Computed values

Task: estimate the HSE result for a sheet of Sn2PtSe6 (space group P-31m) (1 layer).
Answer: computed smallest direct gap 2.247 eV

Task: estimate the rSCAN result for the (100) surface of BaGaAl (space group P4/nmm) (4.4 Å film).
Answer: computed smallest direct gap 0.302 eV

Task: estimate the DFT-LDA result for magnesium carbodiimide(11-20) (space group R-3m) (8.2 Å film).
Answer: computed smallest direct gap 3.526 eV

Q: What does HSE give for Rb2LiAs (space group Cmcm)?
A: The computed smallest direct gap is 1.402 eV.

Q: What does r²SCAN+SOC give for Ga3Al2P4Sb (space group R3m)?
A: The computed smallest direct gap is 0.150 eV.

Task: estimate the HSE06+D3 result for a sheet of ZrS2 (space group R-3m) (2 layers).
Answer: computed smallest direct gap 2.595 eV and hole mass (harmonic mean over directions) 0.274 m_e

Q: What does HISS+SOC give for hexagonal lanthanum sesquioxide?
A: The computed smallest direct gap is 6.033 eV.
When La2O3 (C-form, Ia-3) is measured, the optical gap is 5.6 eV (film, onset of strong absorption, UV absorption edge).

Q: What does MS-B86bl give for Ti2PdS6 (space group P-1)?
A: The computed smallest direct gap is 0.648 eV.

Task: estimate the HSE result for the (100) surface of ThCuAsO (space group P4/nmm) (3.9 Å film).
Answer: computed smallest direct gap 0.425 eV

Q: What does HSE12s give for the (100) surface of HgZnS2 (space group Pna21) (10.2 Å film)?
A: The computed smallest direct gap is 2.229 eV.

Task: estimate the vdW-DF-C09 result for LiNbIrAl (space group F-43m) (remark: doubtful: the gap is so narrow that the bands may be crossed or inverted).
Answer: computed smallest direct gap 0.777 eV

Task: estimate the HISS result for MgY2Te4 (space group C2/m).
Answer: computed smallest direct gap 2.057 eV

Q: What does mBEEF give for CdS (space group R3m)?
A: The computed smallest direct gap is 1.895 eV.
When CdS (P63mc) is measured, the band gap is 2.4 eV (295 K).

Q: What does HSE give for strontium pyrotantalate(110) (space group C2/m) (16.7 Å film)?
A: The computed smallest direct gap is 5.515 eV.
In experiments on bulk Sr2Ta2O7 (Cmcm), the band gap is 4.55 eV (powder).

Q: What does HSE06+D3 give for a two-dimensional crystal of HfSnS4 (space group P2_1/m) (1 layer)?
A: The computed smallest direct gap is 2.490 eV.

Q: What does r²SCAN give for CaLaAsSe(11-20) (space group R3m) (6.4 Å film)?
A: The computed smallest direct gap is 0.547 eV.

Q: What does HSE give for Li2TeS3(001) (space group P2_1/c) (3.8 Å film)?
A: The computed smallest direct gap is 2.869 eV.
In experiments on bulk Li2TeS3 (P21/c), the band gap is 1.95 eV (powder, diffuse reflectance).

Task: estimate the HISS result for CaAg2S2 (space group P-3m1).
Answer: computed smallest direct gap 2.353 eV

Task: estimate the HSE result for the (110) surface of Rb2LiAlH6 (space group Fm-3m) (8.4 Å film).
Answer: computed smallest direct gap 2.963 eV

Task: estimate the HSE result for Rb2MgCl2Br2(001) (space group I4/mmm) (8.4 Å film).
Answer: computed smallest direct gap 5.669 eV

Q: What does rev-vdW-DF2 give for SrCaZnP2(010) (space group Cmc2_1) (8.0 Å film)?
A: The computed smallest direct gap is 0.471 eV.

Task: estimate the r²SCAN+SOC result for MgPbF6(11-20) (space group R-3) (5.3 Å film).
Answer: computed smallest direct gap 3.337 eV

Task: estimate the r²SCAN result for CsHgInCl6(11-20) (space group P312) (10.1 Å film).
Answer: computed smallest direct gap 3.373 eV

Task: estimate the HSE result for BeGeN2(110) (space group I-42d) (7.4 Å film).
Answer: computed smallest direct gap 3.148 eV
When bulk BeGeN2 (Pmc21) is measured, the band gap is 4.9 eV (powder, diffuse reflectance).